formula & space group & system & method & remark & result & experiment \\
\hline
Mg₂TiSiO₆ & R3, rhombohedral & at 6 GPa & GW (G0W0 from PBE) & - & theoretical energy band gap 5.8 eV & - \\
CoPtNi2Si4 & Pm & -1% biaxial strain in the (010) plane & PET-OMat-S (machine-learned potential) & - & volume per atom 13 Å³/atom & - \\
Ag₃Br₂I & I4/mmm, tetragonal & - & GFN1-xTB (tight binding) & - & volume per atom 26 Å³/atom & - \\
KNbO₃ & Pm3̄m, cubic & - & mBJ & doubtful & hole effective mass (harmonic mean over directions) 1.764 mₑ & - \\
Mn₃NiN & Pm3̄m, cubic & - & DFT (PBEsol) & - & spin polarisation near the Fermi level 2.98 %; max. atomic spin moment m_s 1.849 μ_B & - \\
LiTaO₃ & R3̄c, rhombohedral & - & AM05 & - & theoretical lowest direct bandgap 3.289 eV & LiTaO3 (R3c): smallest direct gap = 4.9 eV (298 K) \\
layered perovskite Sr₂MoO₄ & I4/mmm, tetragonal & - & MACE-MPA-0 (machine-learned potential) & - & volume per atom 15 Å³/atom & - \\
ScSbSTe₂ & - & 2D sheet & DFT (PBEsol) & - & ionisation energy 5.0 eV & - \\
RuAl₂B₆ & R3̄m, rhombohedral & - & optB88-vdW & - & theoretical energy band gap 0.0 eV & - \\
Zr₂Sn₂Te₃Se₅ & - & 2D sheet, cell parameters taken from Zr₂Ti₂Te₃Se₅ & DFT (PBE) & - & density of electronic states g(E) within roughly 0.2 eV on either side of the Fermi level 0.219 states/eV per atom & - \\
CuInO₂ & P3m1, trigonal & - & DFT (PBEsol) & - & volume per atom 14 Å³/atom & CuInO2 (R-3m): volume = 13.60 Å³/atom (diffraction) \\
MnFeNi₆ & P4/mmm, tetragonal & +1% biaxial strain in (001), no Poisson relaxation & SCAN & - & total magnetic moment per atom 1.4 Bohr magnetons per atom & - \\
Cd3In2O6 & R3m & - & MACE-MPA-0 (machine-learned potential) & without LO-TO splitting & highest-frequency Γ mode without LO–TO splitting 537 cm^-1 & - \\
TaSi2CGe2 & P3m1 & - & PET-MAD-S 1.6 (machine-learned potential) & - & volume per atom 18 Å³/atom & - \\
zincblende BeSe & F4̄3m, cubic & [110] axis strained uniaxially by -1% & GFN1-xTB (tight binding) & - & energy difference ΔE with respect to the unstrained lattice 0.920 meV per atom; tension-positive uniaxial stress -1.761 GPa & - \\
MnZr₂MoB₈ & Pmmm, orthorhombic & - & WC & - & density of electronic states g(E) within roughly 0.4 eV on either side of the Fermi level 0.333 states/eV per atom; spin polarisation near the Fermi level 16.87 %; max. atomic spin moment m_s 2.746 μ_B & - \\
MoNbTi₂O₈ & C2/m, monoclinic & at 8 GPa & optB88-vdW & - & total magnetic moment per atom 0.2 Bohr magnetons per atom & - \\
ordered Hf₀.₂₅Ti₀.₇₅Si & P2₁/m, monoclinic & 30% unlike-species pairs, P21/m ordering & PET-MAD-S 1.6 (machine-learned potential) & - & ΔE relative to the Pm configuration 0.901 meV per atom & - \\
LuYSc2O6 & Imm2 & - & DFT (PBEsol) & - & volume per atom 12 Å³/atom & - \\
antifluorite Mg₂Pb & - & [110] axis strained uniaxially by -2% & EAM (force field) & - & volume per atom 31 Å³/atom & unstrained Mg2Pb (Fm-3m): volume = 26.62 Å³/atom (diffraction) \\
SnGeSi₂O₈ & Pmmm, orthorhombic & +2.25% shear, axes [100] and [001] & RPBE & - & hole effective mass (harmonic mean over directions) 1.577 mₑ & - \\
WSeTe & - & 2D sheet & DFT (PBE) & doubtful & CBM depth below vacuum 3.2 eV & - \\
YInN₂ & R3̄m, rhombohedral & cell parameters taken from ScInN₂ & DFT (PBEsol) & - & static relative permittivity 25 & - \\
YCo₄B & P6/mmm, hexagonal & spin-unpolarized & DFT (PBE) & - & theoretical energy band gap 0.0 eV & - \\